We ran PBE on TiV₈ in I4/mmm, #139 and found that its volume is 14 Å³/atom.

When Ta₅W₃ in P4/mmm, #123 is calculated with r2SCAN, the volume is 17 Å³/atom.

When BaNiF4 (Cmc21) is measured, the volume is 14.59 Å³/atom (296 K, diffraction). We ran r2SCAN+U on BaNiF4 in Cmc21 and found that its volume is 15 Å³/atom.

When V₉Ir₃Si₄ in P4̄m2, #115 is calculated with r2SCAN, the volume is 13 Å³/atom.

When HfIr in P4/mmm is calculated with r2SCAN, the volume is 17 Å³/atom.

We ran r2SCAN on Mg₂CrRuO₆ in R3, #146 and found that its volume is 10 Å³/atom.

We ran r2SCAN on KBaGeSi₃ in P2₁, #4 (nonmagnetic calculation) and found that its volume is 26 Å³/atom.

Measurements on Se (P21/c) find a volume of 30.13 Å³/atom (diffraction). When selenium in C2/c, #15 is calculated with r2SCAN+D3, the volume is 25 Å³/atom.

We ran r2SCAN on KAg₃Cd(CN)₆ in C2, #5 and found that its volume is 20 Å³/atom.

We ran r2SCAN+rVV10 on Rb3KS2 in P42/mcm and found that its volume is 37 Å³/atom.

We ran HSE06 on Cs2Hf2O5 in C2/m and found that its volume is 20 Å³/atom.

When KI (Fm-3m) is measured, the volume is 44.09 Å³/atom (diffraction). When potassium iodide in P6₃/mmc, #194 is calculated with r2SCAN+rVV10, the volume is 54 Å³/atom.